Calculated properties

A two-dimensional crystal of Sr2CaI6 in C2/m, no. 12 (1 layer) was studied in rVV10, where its formation enthalpy equals -1.95 eV/atom. TiAl in Pmma, no. 51 was studied in optB86b-vdW, where its electronic density of states near the Fermi level (within about 0.4 eV) equals 1.006 states/eV per atom. Within EAM (force field), Fe3Co3Pt2 in Fmmm, no. 69 is found to have a cell volume per atom of 11.9 A^3/atom. Within DFT (r2SCAN), Li substituting for Zn in Sr2ZnIn2 in C2/m (1 in 6) is found to have a substitution energy of 0.23 eV. Hf3Ta4C7 in C2/m was studied in AM05, where its electronic density of states near the Fermi level (within about 0.4 eV) equals 0.242 states/eV per atom. The point defect Ni_Ge× in Sr2NiGe in R3m, no. 160 (28-atom cell) was studied in r2SCAN+rVV10, where its electronic density of states near the Fermi level (within about 0.4 eV) equals 0.836 states/eV per atom. Within optPBE-vdW, the point defect V_Hf× in HfTiMoNi in P4mm, no. 99 (32-atom cell) is found to have an electronic density of states near the Fermi level (within about 0.4 eV) of 0.945 states/eV per atom. Within r2SCAN+D3(BJ), the point defect O_i× in CaSb2F12 in C2, no. 5 (45-atom cell, from the pure elements) is found to have a formation energy of 2.53 eV. Within rVV10, 1T-NbS2 is found to have an electronic density of states near the Fermi level (within about 0.4 eV) of 0.558 states/eV per atom, a G_Hill of 29.78 GPa, a polycrystalline Young's modulus (Hill) of 73.69 GPa, a C11 of 146.3 GPa, a C12 of 33.53 GPa and a C13 of 15.04 GPa. CdAs2 in P41212, no. 92 was studied in r2SCAN+D3(BJ), where its formation enthalpy equals -0.11 eV/atom. In experiments on CdAs2 (I4122), the formation enthalpy is -23.4 kJ/mol (emf of a molten-salt cell). The point defect V_Ca× in SrCa2Pd2 in P4/mbm, no. 127 (30-atom cell, from the pure elements) was studied in hybrid DFT (HSE06) (remark: doubtful: it includes the strain energy of another functional's geometry), where its formation energy equals 2.07 eV. Within SevenNet-0 (machine-learned potential), Rb3RhF6 in P-3m1 is found to have a C44 of 5.65 GPa, a highest Gamma-point phonon wavenumber of the calculated cell of 488.3 1/cm, a Poisson's ratio from the Hill-averaged bulk and shear moduli of 0.230, a polycrystalline longitudinal sound velocity of 2.679 km s⁻¹, a polycrystalline shear wave velocity of 1.586 km s⁻¹ and a Debye temperature from elastic constants of 182.5 K.